Compound	Space group	Case	measured	Method	Result
Al3GaInN5 (aluminum gallium indium nitride)	Imm2, orthorhombic	-	-	r2SCAN	computed energy band gap 2.81 eV
Cu2SnGaP4	I-4	on the lattice of Cu2SnSiP4	-	r2SCAN+D3(BJ)	computed energy band gap 0.00 eV
Ti-Rh-Zn-Mg compound TiRh4Zn2Mg	P4/mmm, tetragonal	-	-	LDA+SOC	density of states N(E) averaged over approximately EF ± 0.2 eV 0.392 states/eV per atom
ordered Mg0.5Cd0.5S	I-42d, tetragonal	-	-	LDA+U	cell volume per atom 22.8 Å3/atom
ZnCd2Se2Te	I-4m2, tetragonal	-	-	HSEsol	computed energy band gap 1.29 eV
ZnGeSe2	P3m1, trigonal	-	-	revM06	computed min. direct gap 3.260 eV
Ta-Cr compound Ta3Cr	P4/mmm, tetragonal	+1% isotropic strain within the (100) plane	-	PBEsol	lowest zone-center optical phonon frequency (negative if imaginary) 91.73 cm⁻¹
Ti3ZrN2S2	P3m1, trigonal	-	-	PBEsol	B0 196 GPa
Pt2TiS3Se3	P3m1, trigonal	-	-	r2SCAN+D3(BJ)	lowest zone-center optical phonon frequency (negative if imaginary) 21.11 cm⁻¹
rutile SnO2	P42/mnm	-1% biaxial strain in the (110) plane	-	rigid-ion Morse (force field)	strain energy Es 3.959 meV atom⁻¹; mean in-plane normal stress in the tension-positive convention -5.412 GPa
BaPt3B2	P6/mmm	-	-	PET-MAD-S 1.6 (machine-learned potential)	lowest zone-center optical phonon frequency (negative if imaginary) -58.72 cm⁻¹
ScCo3B2 (scandium cobalt boride)	P6/mmm, hexagonal	-	volume 10.23 Å³/atom (diffraction)	PBEsol	cell volume per atom 9.9 Å3/atom
In5P4Sb	R3m	-	-	PET-OMat-S (machine-learned potential)	lowest zone-center optical phonon frequency (negative if imaginary) 30.34 cm⁻¹; average lattice thermal conductivity at 300 K 8.142 W/m·K; 300 K lattice thermal conductivity (LTC) transverse to the c axis 9.877 W/m·K; c-axis phonon thermal conductivity κph at T = 300 K 4.672 W/m·K; isotopically pure lattice thermal conductivity κ_pure at 300 K, averaged over x, y and z 8.168 W/m·K
Co-Au compound CoAu3	R-3m, rhombohedral	-	-	EAM (force field)	cell volume per atom 15.6 Å3/atom
RhIr3P4S4	R3, rhombohedral	-	-	MACE-MPA-0 (machine-learned potential)	Voigt–Reuss–Hill shear modulus 110.6 GPa; polycrystalline Young's modulus (Hill) 276.1 GPa; highest zone-center phonon frequency of the computed cell 421.8 cm⁻¹; energy of mixing ΔE_mix (reference states: IrPS and RhPS, both in space group P213) 0.161 meV atom⁻¹; Poisson's ratio (Voigt–Reuss–Hill average) 0.248; aggregate compressional wave velocity VP 6.328 km s⁻¹
Cu-In-Sn compound CuInSn	R-3m, rhombohedral	-	-	r2SCAN	cell volume per atom 21.4 Å3/atom